First-principles data

MACE-MPA-0 (machine-learned potential) gives HgCdTe2 (F-43m) a formation energy of -0.34 eV/atom. optB86b-vdW gives orthorhombic ordered Hf0.75Ti0.25B (Cmmm, #65) (at 6 GPa) a density of states within about 0.2 eV of the Fermi level of 0.510 states/eV per atom. GGA-PBE gives InAl2P3 (P3m1) (-1.2% biaxial strain in the (0001) plane) a calculated smallest direct gap of 1.924 eV. r²SCAN predicts that monoclinic Ga4AsPSb2 (Pm, #6) (remark: doubtful: the gap is so narrow that the bands may be inverted) has a hole mass (harmonic mean over directions) of 0.249 m_e. HSE predicts that an ultrathin sheet of InI (indium(I) iodide) (uniaxially strained in-plane by +0.5%, normal to a shortest lattice vector) has a calculated band gap of 2.76 eV. GGA-PBE predicts that cubic strontium titanium oxide (Pm-3m, #221) (at 4 GPa) (remark: doubtful) has a hole mass (harmonic mean over directions) of 1.104 m_e. GGA-PBEsol predicts that orthorhombic K2OsCl4Br2 (Imm2, #44) has a volume of 26.8 Å³/atom. GFN1-xTB (tight binding) predicts that Ge2SiC (P3m1) has a volume of 18.1 Å³/atom. GGA-PBE predicts that monoclinic yttrium tantalum niobium oxide Y2TaNbO8 (C2, #5) (remark: doubtful: it includes the strain energy of another functional's geometry) has a formation energy of -3.25 eV/atom. GGA-PBE gives tetragonal Mg2GeZnS4 (P4mm, #99) a volume of 18.2 Å³/atom. PET-OMAD-S (machine-learned potential) gives rock-salt CaO (Fm-3m) (at 4 GPa) a volume of 13.1 Å³/atom. When CaO (Fm-3m) at ambient pressure is measured, the volume is 13.95 Å³/atom (298 K, diffraction). SevenNet-0 (machine-learned potential) gives tetragonal LuNbO4 (lutetium niobate) (P-4m2, #115) a formation energy of -2.97 eV/atom. SevenNet-l3i5 (machine-learned potential) gives rhombohedral lead platinum bromide PbPtBr6 (R-3m, #166) (remark: doubtful: it relaxed to a cell whose proportions differ from the given one's by over 8%; without LO-TO splitting) a highest zone-center phonon frequency of 207 cm-1. GGA-PBE gives Ti3Ta2Ru4Cu (P4mm) (remark: doubtful: it includes the strain energy of another functional's geometry) a formation energy of -0.46 eV/atom. GGA-PBEsol gives Sb2GaP3 (Imm2) a bulk modulus of 30 GPa. GGA-PBEsol gives orthorhombic titanium tantalum molybdenum silicide Ti2TaMoSi4 (Pmm2, #25) ((001) plane strained biaxially by +1.5%) a volume of 14.9 Å³/atom. r²SCAN+D3(BJ) gives monoclinic MoSeS (molybdenum sulfide selenide) (C2/m, #12) ((100) plane strained biaxially by +2%) a mean electron effective mass of 0.63 m_e. r²SCAN predicts that Pb2NbZrO6 (P4/mmm) has a density of states within about 0.2 eV of the Fermi level of 0.447 states/eV per atom. GGA-PBEsol gives tetragonal BTaO4 (I4_1/amd, #141) a lattice constant a of 6.219 Å, a lattice constant c of 5.480 Å, a density of 8.016 g/cm³ and a mean distance to the nearest neighbour of 1.565 Å. Measurements on it find a = 6.213, c = 5.486 Å (diffraction) and a density of 7.86 g/cm³ (behierite). WC gives hexagonal intermetallic AlSn (P6_3/mmc, #194) (at the lattice parameters of GaSn) (remark: without LO-TO splitting) a highest zone-center phonon frequency of 252 cm-1. HSE06@PBE predicts that γ-C2S (Pnma, #62) ((001) plane strained biaxially by -1.5%) has a calculated band gap of 6.06 eV. GGA-PBE gives orthorhombic potassium sodium nickel fluoride KNaNiF4 (Fmm2, #42) ((001) plane strained biaxially by -0.5%) a volume of 14.4 Å³/atom. r²SCAN+rVV10 gives tetragonal intermetallic NbCo2Pt (P4/mmm, #123) a volume of 13.2 Å³/atom. GGA-PBE predicts that Re (P63/mmc) (+3% uniaxial strain along [0001]) has a lowest optical phonon at the zone centre (negative if imaginary) of 82.07 cm⁻¹. GGA-PBE gives trigonal intermetallic Co2CuIn (P3m1, #156) a net magnetic moment of 0.82 μB/atom. GGA-PBE predicts that orthorhombic cobalt nickel silicide Co3NiSi8 (Cmmm, #65) ([100] axis strained uniaxially by +4.5%) has a longest distance from Co to its first shell of neighbours of 2.366 Å and a mean transverse strain of -1.175 %. PW91 gives cubic perovskite magnesium metastannate (at 10 GPa) a volume of 12.2 Å³/atom. GGA-PBE gives 2H-elemental silver an elastic Debye temperature of 213.7 K. Experimentally, Ag (856-layer polytype, Fm-3m) has a Debye temperature of 215 K (calorimetric, from temperature where cv = 2.856R). r²SCAN predicts that orthorhombic calcium manganese oxide Ca4Mn2O7 (Cmce, #64) has a net magnetic moment of 0.00 μB/atom. HSE06@PBE predicts that rhombohedral calcium platinum oxide Ca4PtO6 (R-3c, #167) (at the lattice parameters of Sr4PtO6) has a calculated band gap of 3.86 eV. GGA-PBEsol gives tetragonal Ge2Si (I-4m2, #119) (biaxially strained by +2% in the (001) plane, cell otherwise fixed) a lowest optical phonon at the zone centre (negative if imaginary) of 81.61 cm⁻¹. GGA-PBE predicts that tetragonal intermetallic FeMn3Zn4 (P4/mmm, #123) has a density of states within about 0.2 eV of the Fermi level of 0.622 states/eV per atom, a spin polarisation near the Fermi level of -34.32 % and a largest spin moment on one atom of 2.825 μB.